DFT results

GeSc2SeTe3, neutral vacant tellurium site (VTe) (site 2 of 3) in a sheet, periodic cell with 28 atoms | DFT (LDA) (remark: doubtful) | electron work function 5.78 eV
tetragonal hafnium(II) hydride(100), 6.9 Å slab | PBE+SOC | electron work function 3.13 eV
CsCl-type SiCo in Pm-3m, (110) surface, 9.8 Å film | DFT-r2SCAN (remark: doubtful) | electron work function 4.85 eV [expt.: SiCo (P213): work function 4.87 eV (polycrystal)]
TiCl3 (titanous chloride), lead-for-titanium substitution (PbTi) in a sheet, 12.5% Pb substitution | DFT-PBE | electron work function 5.38 eV
C40 NbSi2 in P6422, (0001) surface, 17.5 Å film | revPBE | electron work function 3.89 eV [expt.: NbSi2 (P6222): work function 4.19 eV (298 K)]
AuInSe2, neutral vacant gold site (VAu) in a sheet, periodic cell with 36 atoms | DFT-PBEsol (remark: doubtful) | electron work function 4.62 eV
W5Mo2(100) in Fmmm, no. 69, 6.4 Å slab | DFT-r2SCAN | electron work function 4.20 eV
HgLi3(110) in Fm-3m, no. 225, 9.2 Å slab | DFT-r2SCAN | electron work function 3.27 eV
Bi3Se4, free-standing 2D crystal | DFT-PBE | electron work function 4.52 eV
ZrB2, (11-20) film, about 8 Å thick, with Hf for the outermost Zr | WC | electron work function 4.12 eV
TaWMo(010) in Fmm2, no. 42, 9.2 Å slab | DFT-PBE | electron work function 4.65 eV
Sr2VO4, thin (001)-oriented layer, ca. 13 Å thick, outermost strontium exchanged for lead | DFT (LDA) | electron work function 3.06 eV
Cu (copper), (110) surface, 8.9 Å slab | DFT-r2SCAN | electron work function 4.36 eV [expt.: work function 4.5 eV (single crystal, (110) face, angle-resolved photoemission)]
α-nickel sulphide(10-10) in P63/mmc, no. 194, 5.9 Å slab | DFT (LDA) | electron work function 5.60 eV
LiZn(110) in Pm-3m, no. 221, 12.9 Å slab | DFT-PBEsol | electron work function 3.38 eV
zinc blende TlBi(110), 14.5 Å slab | PBEsol+D3 | electron work function 4.06 eV
WMoTe4, free-standing 2D crystal | rSCAN | electron work function 4.71 eV
orthorhombic platinum monosilicide(100) in Pnma, no. 62, 11.2 Å slab | PW91 | electron work function 5.01 eV [expt.: PtSi (Pnma): work function 5.4 eV (approximate mid-value of reported values)]
RuCo3Al4(110) in P4/mmm, no. 123, 8.1 Å slab | DFT-PBEsol | electron work function 4.91 eV
W2MoSi6(001) in C222, no. 21, 19.8 Å slab | DFT-r2SCAN | electron work function 4.15 eV
cubic strontium disilicide(001), 9.7 Å slab | revTPSS | electron work function 3.55 eV
NiAs-type VP in P63/mmc, (10-10) surface, 10.9 Å film | DFT-PBE | electron work function 4.80 eV
HfTiC in Cmmm, (100) surface, 3.5 Å film | DFT-PBE | electron work function 3.69 eV
B2 AlNi in Pm-3m, (110) surface, 22.5 Å film | DFT-r2SCAN | electron work function 4.86 eV [expt.: work function 4.81 eV (CsCl structure (B2), (110) face, photoemission low-energy cutoff)]
TlGaSeTe, arsenic-for-tellurium substitution (AsTe) in a sheet, 25% As substitution | DFT-r2SCAN (remark: doubtful: the smearing may have much effect on the result) | electron work function 5.25 eV
CdSn3O4, silver-for-tin substitution (AgSn) (site 2 of 2) in a sheet, 16.7% Ag substitution | PBE+D3(BJ) (remark: doubtful) | electron work function 4.91 eV
PdAuSn8(010) in C222, no. 21, 5.8 Å slab | optB88-vdW | electron work function 4.35 eV
face-centered tetragonal indium metal(110), 9.7 Å slab | DFT (LDA) | electron work function 4.04 eV [expt.: In (tetragonal, I4/mmm): work function 4.12 eV]
VPt2, thin (001)-oriented layer, ~13 Å thick | DFT-PBEsol | electron work function 5.35 eV
hcp nickel(10-10), 4.2 Å slab | DFT-PBEsol | electron work function 5.12 eV [expt.: Ni (Fm-3m): work function 5.2 eV]
HfNi, thin (001)-oriented layer, ~10 Å thick | PW91 | electron work function 4.06 eV
TiSi (titanium monosilicide) in Cmmm, no. 65, (100) surface, 5.4 Å slab | DFT-r2SCAN | electron work function 3.90 eV